DFT results

InS (#58), (100) biaxial strain, ε = +1.2% by MACE-MPA-0 (machine-learned potential) (remark: doubtful: it relaxed to a cell whose proportions differ from the given one's by over 8%) => atomic volume 25.0 Å³ per atom [experiment: unstrained InS (Pnnm): volume = 23.29 Å³/atom (diffraction)]